First-principles data

Q: What does r2SCAN+U give for Ca₂MnO₄ [Cmce]?
A: The largest spin magnetic moment in an atom-centered sphere is 2.49 μB, the avg. spin splitting (VBM − 1 eV to VBM) is 0.028 eV, the average spin splitting within 1 eV above the conduction band minimum is 0.020 eV and the energy of the lowest competing magnetic order relative to the lowest altermagnetic order is 0.0 meV per magnetic atom.
Experiment gives Ca2MnO4 (I41/acd) an ordered moment of 2.6 μB (for Mn, 1.5 K, neutron powder diffraction).

Q: What does r2SCAN give for CrPt₆Ag [P4/mmm]?
A: The largest spin magnetic moment in an atom-centered sphere is 2.92 μB.

Task: estimate the r2SCAN+rVV10 result for Tl₂Bi₂USe₆ [C2/m].
Answer: largest spin magnetic moment in an atom-centered sphere 2.01 μB

Q: What does r2SCAN give for Ba2CuWO6 [I4/mmm]?
A: The largest spin magnetic moment in an atom-centered sphere is 0.68 μB.

Task: estimate the r2SCAN result for EuAu₂In₄ [Pnma].
Answer: largest spin magnetic moment in an atom-centered sphere 6.87 μB and energy of the lowest competing magnetic order relative to the lowest altermagnetic order -3.1 meV per magnetic atom

Task: estimate the r2SCAN result for MnPt₆Cu [P4/mmm].
Answer: largest spin magnetic moment in an atom-centered sphere 4.05 μB

Task: estimate the r2SCAN result for Sc7Fe2Se2 [Imm2].
Answer: largest spin magnetic moment in an atom-centered sphere 2.17 μB

Q: What does r2SCAN give for Sc₂Fe₅SnB₂ [P4/mbm]?
A: The largest spin magnetic moment in an atom-centered sphere is 2.27 μB and the energy of the lowest competing magnetic order relative to the lowest altermagnetic order is -54 meV per magnetic atom.

Q: What does r2SCAN give for HfZr₂Co₂ [P4/mbm]?
A: The largest spin magnetic moment in an atom-centered sphere is 1.14 μB, the avg. spin splitting (VBM − 1 eV to VBM) is 0.049 eV, the average spin splitting within 1 eV above the conduction band minimum is 0.055 eV, the largest transport spin polarization is 5 % and the energy of the lowest competing magnetic order relative to the lowest altermagnetic order is 14 meV per magnetic atom.

Task: estimate the r2SCAN+U result for Mn₂SiF₈ [C2/m].
Answer: largest spin magnetic moment in an atom-centered sphere 4.25 μB

Task: estimate the r2SCAN+U result for Cu₂O(SeO₄) [C2/c].
Answer: largest spin magnetic moment in an atom-centered sphere 0.69 μB, avg. spin splitting (VBM − 1 eV to VBM) 0.074 eV, average spin splitting within 1 eV above the conduction band minimum 0.088 eV and energy of the lowest competing magnetic order relative to the lowest altermagnetic order 1.5 meV per magnetic atom

Task: estimate the r2SCAN+U+rVV10 result for PbFe₂Cl₈ [C2/m].
Answer: largest spin magnetic moment in an atom-centered sphere 3.87 μB

Q: What does r2SCAN give for La₂MnCo₂ [Immm]?
A: The largest spin magnetic moment in an atom-centered sphere is 3.59 μB.

Task: estimate the r2SCAN result for Ti₄TaPt₅ [P4/mmm].
Answer: largest spin magnetic moment in an atom-centered sphere 0.62 μB

Task: estimate the r2SCAN result for Rb₃Am(PO₄)₂ [P3̄m1].
Answer: largest spin magnetic moment in an atom-centered sphere 5.44 μB

Q: What does r2SCAN+U give for Rb2KUO4 [C2/m]?
A: The largest spin magnetic moment in an atom-centered sphere is 0.85 μB.